- AsB4Sb3 (space group P-43m, cubic): PBEsol lattice thermal conductivity (κ_xx + κ_yy + κ_zz)/3 at 300 K 189.1 W m-1 K-1, Tr(κ_L)/3 at 300 K with zero isotopic mass variance 262.2 W m-1 K-1
- Mg5O6Zn (space group P31m, trigonal): PET-OMAD-S (machine-learned potential) lattice thermal conductivity (κ_xx + κ_yy + κ_zz)/3 at 300 K 28.09 W m-1 K-1, lattice thermal conductivity perpendicular to the c axis at 300 K 25.24 W m-1 K-1, phonon thermal conductivity along the c-axis at 300 K 33.78 W m-1 K-1, Tr(κ_L)/3 at 300 K with zero isotopic mass variance 29.91 W m-1 K-1
- zincite (OZn), +3% shear strain between [0001] and [11-20]: PET-OMat-S+D3(BJ) (machine-learned potential) lattice thermal conductivity (κ_xx + κ_yy + κ_zz)/3 at 300 K 43.79 W m-1 K-1, lattice thermal conductivity perpendicular to the c axis at 300 K 41.81 W m-1 K-1, phonon thermal conductivity along the c-axis at 300 K 47.75 W m-1 K-1, Tr(κ_L)/3 at 300 K with zero isotopic mass variance 48.65 W m-1 K-1; vs experiment: unstrained OZn (P63mc): thermal conductivity 54 W/(m K) (300 K, handbook value), thermal conductivity 54 W/(m K) (single crystal, along c, 300 K); unstrained OZn (wurtzite, P63mc): thermal conductivity 60 W/(m K) (in the basal plane)
- Ag2MgSiTe4 (space group I-4, tetragonal): PBEsol (remark: doubtful: two programs disagree under PBEsol) lattice thermal conductivity (κ_xx + κ_yy + κ_zz)/3 at 300 K 1.124 W m-1 K-1, phonon thermal conductivity along the c-axis at 300 K 1.103 W m-1 K-1, Tr(κ_L)/3 at 300 K with zero isotopic mass variance 1.134 W m-1 K-1
- Al3BN3P (space group P3m1, trigonal): PET-OMAD-S (machine-learned potential) lattice thermal conductivity (κ_xx + κ_yy + κ_zz)/3 at 300 K 184.8 W m-1 K-1, lattice thermal conductivity perpendicular to the c axis at 300 K 216.2 W m-1 K-1, phonon thermal conductivity along the c-axis at 300 K 121.9 W m-1 K-1, Tr(κ_L)/3 at 300 K with zero isotopic mass variance 187.1 W m-1 K-1
- InNOZn (space group Pmc21, orthorhombic): r²SCAN lattice thermal conductivity (κ_xx + κ_yy + κ_zz)/3 at 300 K 16.29 W m-1 K-1, Tr(κ_L)/3 at 300 K with zero isotopic mass variance 16.57 W m-1 K-1
- roquesite (CuInS2): PET-MAD-S 1.6 (machine-learned potential) lattice thermal conductivity (κ_xx + κ_yy + κ_zz)/3 at 300 K 6.682 W m-1 K-1, lattice thermal conductivity perpendicular to the c axis at 300 K 6.488 W m-1 K-1, phonon thermal conductivity along the c-axis at 300 K 7.069 W m-1 K-1, Tr(κ_L)/3 at 300 K with zero isotopic mass variance 6.700 W m-1 K-1; vs experiment: thermal conductivity 0.037 W/(cm K), or 3.7 W/(m K) (chalcopyrite)
- ordered Ga0.5Al0.5As0.5Sb0.5 (space group P3m1, trigonal), at 6 GPa: PET-OMAD-S (machine-learned potential) lattice thermal conductivity (κ_xx + κ_yy + κ_zz)/3 at 300 K 14.24 W m-1 K-1, lattice thermal conductivity perpendicular to the c axis at 300 K 15.09 W m-1 K-1, phonon thermal conductivity along the c-axis at 300 K 12.56 W m-1 K-1, Tr(κ_L)/3 at 300 K with zero isotopic mass variance 14.37 W m-1 K-1